Crystal	Symmetry	System	Method	Remark	Result	experiment
Nb2WMoSe8	P-6m2	Bi substituting for Nb, 1 in 6	r²SCAN+D3(BJ)	-	lattice constant a 3.418 Å; lattice constant c 25.91 Å; mean distance from the doped site to its 6 nearest neighbours 2.836 Å; change in volume per atom 2.759 %	-
monoclinic Ag15Pt19Zn2	#8	far pair	r2SCAN meta-GGA	-	lattice constant a 9.339 Å; lattice constant b 8.372 Å; lattice constant c 14.84 Å; shortest distance between the two Zn atoms 4.704 Å	-
α-calcium difluoride	-	chromium-for-calcium substitution, 1 in 8	HSE06 hybrid DFT	-	lattice constant a 5.453 Å; mean distance from the doped site to its 8 nearest neighbours 2.318 Å; change in volume per atom -0.947 %	-
orthorhombic Ge11Sn	#21	-	r2SCAN meta-GGA	-	lattice constant a 5.754 Å; lattice constant b 17.25 Å; lattice constant c 5.754 Å	-
monoclinic Ga5In2Sb7	#8	-	r2SCAN meta-GGA	-	lattice constant a 7.665 Å; lattice constant b 4.418 Å; lattice constant c 25.50 Å	-
orthorhombic NbPd2	#71	-	DFT (PBEsol)	-	lattice constant a 2.803 Å; lattice constant b 3.910 Å; lattice constant c 8.351 Å	-
trigonal Al3In3PSb5	#156	-	r2SCAN meta-GGA	-	lattice constant a 4.412 Å; lattice constant c 21.86 Å	-
cubic CdCs2F6Ni	#225	-	r2SCAN meta-GGA	not the ground state	lattice constant a 8.633 Å	-
potassium hexafluoroplatinate(V)	-	(11-20)-oriented slab, about 7 Å thick	DFT (PBEsol)	-	lattice constant a 4.947 Å; lattice constant b 6.516 Å; mean distance to the nearest neighbour 2.002 Å; height between the outermost atoms 6.643 Å	-
tetragonal Al4Au3Ca2In	#115	-	r2SCAN meta-GGA	-	lattice constant a 4.348 Å; lattice constant c 10.97 Å; density 7.156 g/cm³; mean distance to the nearest neighbour 2.710 Å; mean distance from Al to its 4 nearest neighbours 2.616 Å	-
InAl3P2As2	R3m	Si substituting for P (next to 1 Al and 3 In), 1 in 8	r2SCAN meta-GGA	-	lattice constant a 4.012 Å; lattice constant c 39.72 Å; mean distance from the doped site to its 4 nearest neighbours 2.507 Å; change in volume per atom 0.479 %	-
tetragonal H4N2Sr	#141	-	HSE06 hybrid DFT	-	lattice constant a 5.477 Å; lattice constant c 11.12 Å; density 2.384 g/cm³; mean distance to the nearest neighbour 1.249 Å; shortest distance between two atoms 1.021 Å	a = 5.451, c = 10.91 Å (diffraction), density 2.45 g/cm³ (anatase type, pycnometry)
orthorhombic MoSiZr	#62	gold-for-molybdenum substitution, 25% Au	r2SCAN meta-GGA	-	lattice constant a 6.975 Å; lattice constant b 3.614 Å; lattice constant c 8.096 Å; mean distance from the doped site to its 6 nearest neighbours 2.712 Å; change in volume per atom 0.793 %	-
Pt4Cu3Sn	I4/mmm	-	r2SCAN meta-GGA	-	lattice constant a 4.030 Å; lattice constant c 14.20 Å	-
MgI2	P3m1	-	HSE06+D3	-	lattice constant a 4.152 Å; lattice constant c 21.25 Å; density 4.366 g/cm³; mean distance to the nearest neighbour 2.915 Å; mean spacing of the layers 7.084 Å	MgI2 (P-3m1): density 4.43 g/cm³ (298 K)
trigonal Ag3Al3Cu2	#156	-	r2SCAN meta-GGA	-	lattice constant a 2.844 Å; lattice constant c 17.45 Å	-
monoclinic ReS2Se6W3	#6	-	r²SCAN+rVV10	-	lattice constant a 5.662 Å; lattice constant b 3.237 Å; lattice constant c 13.04 Å	-
rhombohedral uranium difluoride dioxide	#166	-	rVV10	-	lattice constant a 4.259 Å; lattice constant c 14.87 Å	a = 4.201, c = 15.669 Å
wurtzite zinc telluride	-	beryllium-for-zinc substitution, 1 in 18	r2SCAN meta-GGA	-	lattice constant a 4.295 Å; lattice constant c 7.071 Å; mean distance from the doped site to its 4 nearest neighbours 2.494 Å; change in volume per atom -1.240 %	-
hexagonal yttrium sesquioxide	#164	hydrogen-for-oxygen substitution (6-fold site), 3.7% H	r2SCAN meta-GGA	-	lattice constant a 3.665 Å; lattice constant c 5.855 Å; mean distance from the doped site to its 6 nearest neighbours 2.610 Å; change in volume per atom 0.652 %	-
triclinic Cd7Se3Te4	#1	arsenic-for-tellurium substitution (site 2 of 4), 1 in 8	r2SCAN meta-GGA	-	lattice constant a 4.435 Å; lattice constant b 7.756 Å; lattice constant c 13.58 Å; mean distance from the doped site to its 4 nearest neighbours 2.600 Å; change in volume per atom -1.746 %	-
cubic copper(I) tetracyanoborate	#215	zinc-for-carbon substitution, 1 in 16	HSE06 hybrid DFT	-	lattice constant a 5.505 Å; mean distance from the doped site to its nearest neighbour 1.848 Å; change in volume per atom 3.578 %	-
tetragonal Fe4Ga4Y3	#121	-	r2SCAN meta-GGA	-	lattice constant a 7.445 Å; lattice constant c 7.445 Å	-
trigonal In3Pd2	#164	yttrium-for-palladium substitution, 8.33% Y	r2SCAN meta-GGA	-	lattice constant a 4.609 Å; lattice constant c 5.645 Å; mean distance from the doped site to its 11 nearest neighbours 3.050 Å; change in volume per atom 4.088 %	-
tetragonal Au5CuSn4	#79	-	r2SCAN meta-GGA	-	lattice constant a 8.539 Å; lattice constant c 5.694 Å; density 12.19 g/cm³; mean distance to the nearest neighbour 2.725 Å; shortest distance between two atoms 2.653 Å	-
monoclinic Mo3S2SeTe3	#8	iron-for-molybdenum substitution (next to 1 S, 2 Se and 3 Te), 1 in 15	r²SCAN+rVV10	-	lattice constant a 13.59 Å; lattice constant b 3.372 Å; lattice constant c 10.99 Å; mean distance from the doped site to its 6 nearest neighbours 2.526 Å; change in volume per atom -0.397 %	-
monoclinic ordered HgSe0.5Te0.5	#8	-	r2SCAN meta-GGA	-	lattice constant a 7.815 Å; lattice constant b 13.54 Å; lattice constant c 29.58 Å	-
trigonal Al3Pt2	#164	arsenic-for-platinum substitution, 1 in 18	r2SCAN meta-GGA	-	lattice constant a 4.208 Å; lattice constant c 5.250 Å; mean distance from the doped site to its 11 nearest neighbours 2.893 Å; change in volume per atom 1.039 %	-
trigonal ordered WSe0.5Te1.5	#164	phosphorus-for-selenium substitution, 1 in 8	r²SCAN+rVV10	-	lattice constant a 3.479 Å; lattice constant c 27.80 Å; mean distance from the doped site to its 3 nearest neighbours 2.411 Å; change in volume per atom -0.260 %	-
HfWO4	I41md	-	r2SCAN meta-GGA	-	lattice constant a 6.833 Å; lattice constant c 6.095 Å; density 9.952 g/cm³; mean distance to the nearest neighbour 1.994 Å; shortest distance between two atoms 1.940 Å	-
Hg3Te2Cl2	I213	As substituting for Te, 1 in 8	r2SCAN meta-GGA	-	lattice constant a 9.535 Å; mean distance from the doped site to its 3 nearest neighbours 2.526 Å; change in volume per atom 1.402 %	-
AsMnS4	-	germanium-for-arsenic substitution in a sheet, 1 in 6	r2SCAN meta-GGA	-	lattice constant a 3.400 Å; lattice constant b 5.942 Å; height between the outermost atoms 2.720 Å; mean distance from the doped site to its 6 nearest neighbours 2.403 Å; change in area per atom -0.102 %	-